When tellurium on the molybdenum site (Te_Mo) in In2MoO4(TeO3)2 [P21/c] (under the most favorable growth conditions for the defect) is calculated with r2SCAN+rVV10 with HSE06 band edges (remark: further charges may be stable), the formation energy in the +4 charge state with the Fermi level at the valence band maximum is -3.65 eV, the formation energy in the +3 charge state with the Fermi level at the valence band maximum is -2.05 eV, the formation energy in the +2 charge state with the Fermi level at the valence band maximum is -1.14 eV, the formation energy in the +1 charge state with the Fermi level at the valence band maximum is 0.44 eV, the formation energy in the 0 charge state with the Fermi level at the valence band maximum is 1.36 eV and the formation energy in the -1 charge state with the Fermi level at the valence band maximum is 4.24 eV.
We ran r2SCAN on the yttrium–yttrium complex (Y_Ca–Y_Ca) in fluorite CaF2 (remark: the host may rearrange around Y_Ca–Y_Ca(0)) and found that its ε(+2/0) − Ev is 6.90 eV.
When a tantalum interstitial (Ta_i) in Si2(CN2)N2 [Aea2] is calculated with r2SCAN with HSE06 band edges (remark: further charges may be stable), the emission FWHM at 300 K for electron capture in charge state 0 is 0.68 eV.
When a zinc vacancy defect (v_Zn) in RbZn2(BO3)Cl2 [R32] is calculated with HSE06, the ε(0/−2) − Ev is 2.26 eV and the Ec − ε(0/−2) is 3.35 eV.
We ran RPA+ on r2SCAN's orbitals on vanadium hopping between interstitial positions in GaP (zinc-blende, q = +2, unpaired electrons: 3) and found that its Em (3D) is 1.66 eV.
We ran r2SCAN with HSE06 band edges on a substitutional cobalt impurity at the cadmium site (Co_Cd) in Na14Cd2O9 [P-3] and found that its emission bandwidth at 300 K for hole capture by a center of charge 0 is 0.64 eV.
We ran r2SCAN on the (101) Cu2BeGeS4 surface [I-42m] (top layer a half layer of Be, then S) and found that its shift of the outer Be atoms toward the vacuum, relative to the slab midplane is -1.90 Å.
We ran r2SCAN on a dilute Sn solute in L12 CrPt3 [Pm-3m] (remark: it replaces Cr) and found that its dissolution energy at saturation is 0.29 eV and its volume change is 6.4 Å³ per solute atom.
We ran HSE06 on a substitutional indium impurity at the zirconium site (In_Zr) in monoclinic ZrO2 (remark: the host may rearrange around In_Zr(+1)) and found that its ε(+1/0) − Ev is 0.41 eV and its Ec − ε(+1/0) is 4.79 eV.
Experimentally, Y2SiO5 (C2/c) has an optical gap of 6.69 eV (8 K). When X2-Y2SiO5 [C2/c] is calculated with r2SCAN, the computed direct gap Eg^dir is 5.46 eV.
As measured, GaN (P63mc) has an ionisation energy of 7.5 eV (p-type; sum of electron affinity and band gap). When the (311) surface of rock-salt GaN [Fm-3m] (ending in half a plane of N over Ga, from the bulk band edges) is calculated with HSE06, the E_vac − E_VBM is 6.47 eV.
When the (110) surface of V4SiSe4S4 [F-43m] (ending in half a plane of Se2S2 over V, V2SiSe2S2, V and Se2S2, from the bulk band edges) is calculated with r2SCAN, the E_vac − E_CBM is 5.06 eV.
We ran HSE06 on the (40-1) MgB2O4 surface [C2/c] (top layer O, then BO, from the bulk band edges) and found that its E_vac − E_VBM is 8.65 eV.
When potassium on the zirconium site (K_Zr) in K2Zr(BO3)2 [R-3m] is calculated with r2SCAN with HSE06 band edges (remark: further charges may be stable), the ZPL energy for electron capture by the -2 charge state is 2.96 eV, the reorganization energy for electron capture by the q = -2 defect is 1.11 eV, the mean energy of the phonons coupled to electron capture by a center of charge -2 is 101 meV, the Huang–Rhys factor (lower bound) for electron capture in the -2 charge state is 11.1, the classical barrier for nonradiative electron capture in the -2 charge state is 0.77 eV and the emission peak energy for radiative electron capture in charge state -2 is 1.85 eV.
When a substitutional cobalt impurity at the zirconium site (Co_Zr) in ZrS2 [R-3m] is calculated with r2SCAN+rVV10 with HSE06 band edges, the unpaired-spin count for q = +1 is 0.00, the unpaired-spin count for q = 0 is 1 and the unpaired-spin count for q = -1 is 0.00.
When a neutral nickel vacancy defect (v_Ni) in half-Heusler TiNiSn (under nickel-rich conditions) is calculated with r2SCAN, the defect formation energy is 2.30 eV.
We ran r2SCAN on the (100) Sr2SnO4 surface [P42/ncm] (top layer a half layer of O, then O) and found that its filled surface-state level above Ev is 0.31 eV, its energy of the lowest unoccupied surface state below the CBM is 0.45 eV and its azimuthally averaged tensile surface stress is 0.9 N/m.
When the (110) surface of Mg3HgS4 [P-43m] (ending in MgHgS2 over Mg2S2, from the bulk band edges) is calculated with r2SCAN, the E_vac − E_VBM is 6.73 eV.
We ran HSE06 on the (11-1) surface of Rb3BP2 [C2/c] (ending in Rb over P, from the bulk band edges) and found that its E_vac − E_CBM is 0.76 eV.
When Si on Hf's site in Na2HfSi2O7 [P-1] is calculated with r2SCAN with HSE06 band edges (remark: further charges may be stable), the unpaired-spin count for q = +1 is 1 and the unpaired-spin count for q = 0 is 0.00.
We ran r2SCAN on the (001) surface of CaTaRh2 [P4/mmm] (ending in half a plane of Ca over Rh) and found that its E_surf is 0.89 J/m².
We ran r2SCAN with HSE06 band edges on a substitutional sulfur impurity at the nitrogen site (S_N) in Ba2MgC6O6N6 [R-3] (remark: further charges may be stable) and found that its unpaired-spin count for q = +1 is 0.00, its unpaired-spin count for q = 0 is 1 and its unpaired-spin count for q = -1 is 0.00.
We ran HSE06 on a zirconium vacancy defect (v_Zr) in Zr3GeO8 [I-42m] (4d position, fractional coordinates 0, 0.5, 0.25) and found that its ε(+1/0) − Ev is 1.64 eV, its Ec − ε(+1/0) is 4.08 eV, its ε(0/−1) − Ev is 1.79 eV and its Ec − ε(0/−1) is 3.94 eV.
When a bismuth vacancy defect (v_Bi) in BiSiTe3 [R-3] (under the most favorable growth conditions for the defect) is calculated with r2SCAN+rVV10 with HSE06 band edges (remark: further charges may be stable; From another starting structure this defect rearranged the whole cell, so a lower form exists, its energies are upper limits, and its levels may be wrong), the formation energy in the -2 charge state with the Fermi level at the valence band maximum is 2.08 eV and the formation energy in the -3 charge state with the Fermi level at the valence band maximum is 2.23 eV.